First-principles data

crystal; space group; system; experiment; functional; remark; workfunction [eV]
InPd2Zr; -; (110) thin film, approximately 7 Å thick; -; GGA-PBEsol; -; 4.27
GeTe (germanium(II) telluride); -; neutral vacancy on the Ge sublattice in a sheet, 32 atoms/cell; -; GGA-PBEsol; doubtful; 5.00
Ni2Ti3(110) surface; P4/mmm, No. 123; 8.4 Å thick film; -; r2SCAN+rVV10; -; 4.02
VSe2 (vanadium(IV) selenide); P63/mmc, No. 194; two-dimensional crystal, 2-layer-thick film; VSe2 (P-3m1): work function = 5 eV (film, 1 layer, 300 K, synchrotron photoemission); HSE06+D3(BJ); doubtful; 5.54
AlCuLaSi2(100) surface; I-4m2, No. 119; 6.1 Å thick film; -; HSEsol; -; 3.84
Cu2AuSiS4(100) surface; I-42m, No. 121; 8.0 Å thick film; -; HSE; -; 6.63
LiMgPtSb; F-43m; (110) surface, 9.1 Å film; -; HSE; -; 2.46
LaRhGe; C2/m; (001) surface, 5.2 Å film; -; HSE; -; 2.32
TiAs; P213; (001) surface, 12.5 Å film; -; r2SCAN-L; -; 4.25
RuCrMo2N4(10-10) surface; P-3m1, No. 164; 4.9 Å thick film; -; r²SCAN; -; 4.83
NiPd2(001) surface; Immm, No. 71; 12.2 Å thick film; -; HISS; -; 4.17
Al6NiTi(010) surface; C2/m, No. 12; 5.9 Å thick film; -; GGA-PBEsol; -; 4.38
NiIr3(100) surface; I4/mmm, No. 139; 5.6 Å thick film; -; r²SCAN; -; 5.39
Al5CuCo4(110) surface; P4/mmm, No. 123; 8.0 Å thick film; -; HSE12s; -; 4.62
CuAgYLa(110) surface; F-43m, No. 216; 12.7 Å thick film; -; WC; -; 3.00
Bi4Ni(100) surface; P4/nbm, No. 125; 13.0 Å thick film; -; HSE; -; 3.93
GaZr2Y(110) surface; Cmcm, No. 63; 12.5 Å thick film; -; r²SCAN; -; 3.11
β-technetium(III) chloride; -; two-dimensional crystal, 2-layer-thick film; -; r2SCAN+D3(BJ); -; 5.60
In2Au5Sb2(10-11) surface; P-3m1, No. 164; 13.7 Å thick film; -; r²SCAN; -; 4.57
IrSr2O3; -; (100) thin film, slab thickness of about 7 Å, surface indexed in the ordered cell; -; optB88-vdW; -; 1.52
W5As4; -; (110) thin film, approximately 14 Å thick; -; rev-vdW-DF2; -; 4.29
Sc2NO; C2/c; (001) surface, 8.9 Å film; -; WC; -; 1.26
Cu4Pd4Pt(110) surface; I4/mmm, No. 139; 11.4 Å thick film; -; r2SCAN+SOC; -; 4.92
Pt4CaGe2(001) surface; P42/mnm, No. 136; 7.9 Å thick film; -; r²SCAN; -; 4.46
TiMnPtAl; F-43m; (110) surface, 6.3 Å film; -; r2SCAN+rVV10; -; 4.62
Ni3La3Ge2(110) surface; Cmcm, No. 63; 7.8 Å thick film; -; GGA-PBEsol; -; 2.95
CuHf6Te2(10-10) surface; P-62m, No. 189; 19.5 Å thick film; -; HSE; -; 3.69
Au8Sb(100) surface; I4/mmm, No. 139; 8.9 Å thick film; -; optB88-vdW; -; 5.27
AgPt5(100) surface; Cmmm, No. 65; 7.9 Å thick film; -; BEEF-vdW; -; 5.55
Ag2Al; P4/nmm; (100) surface, 4.3 Å film; -; GGA-PBEsol; -; 4.38
InAuCa(100) surface; Pnma, No. 62; 14.6 Å thick film; -; WC; -; 2.17
GaGe2Sb; I-42d; (110) surface, 8.4 Å film; -; r²SCAN; -; 4.51